Simulation summary

Q: What does MACE-MPA-0 (machine-learned potential) give for SnGe2SeTe2 [#156]?
A: The volume is 28.7 Å³/atom.

Experiment gives CdTeMoO6 (P-421m) a volume of 14.05 Å³/atom (diffraction).
Q: What does PET-OMat-S+D3(BJ) (machine-learned potential) give for CdTeMoO6 [#113]?
A: The volume is 14.2 Å³/atom.

When Na2Te (Fm-3m) is measured, the volume is 32.42 Å³/atom (diffraction).
Q: What does PBE give for antifluorite Na2Te?
A: The volume is 32.7 Å³/atom.

Task: estimate the SevenNet-0 (machine-learned potential) result for NiPd [#166].
Answer: volume 13.4 Å³/atom

Experiment gives Nb2O5 (C2/c) a volume of 11.91 Å³/atom (diffraction).
Task: estimate the r2SCAN result for Nb2O5 [Pbam].
Answer: volume 17.1 Å³/atom

Task: estimate the SevenNet-0 (machine-learned potential) result for Li8HfO6 [#148].
Answer: volume 9.1 Å³/atom

Task: estimate the EAM (force field) result for TaMo4 [#87].
Answer: volume 16.0 Å³/atom

In experiments on MnCoP (Pnma), the volume is 11.64 Å³/atom (diffraction).
Task: estimate the PBEsol result for MnCoP [#62].
Answer: volume 10.8 Å³/atom

Task: estimate the rev-vdW-DF2 result for WMoO6 [Pm].
Answer: volume 12.7 Å³/atom

Task: estimate the PET-OMat-S (machine-learned potential) result for ordered PtSi0.25Ge0.75 [#6].
Answer: volume 16.5 Å³/atom

Q: What does LDA give for Ga2AlSbAs2 [C2]?
A: The volume is 24.0 Å³/atom.

Q: What does PBE+D3(BJ) give for Cu6TeS2Se3 [#156]?
A: The volume is 19.2 Å³/atom.

Task: estimate the SevenNet-l3i5 (machine-learned potential) result for HgZn2O3 [Cm].
Answer: volume 14.3 Å³/atom

Task: estimate the r2SCAN result for Ca5ZnO6 [#10].
Answer: volume 13.2 Å³/atom

Q: What does GFN1-xTB (tight binding) give for GeC7 [#215]?
A: The volume is 7.1 Å³/atom.

Q: What does r2SCAN give for MgCdHgTe3 [#44]?
A: The volume is 34.8 Å³/atom.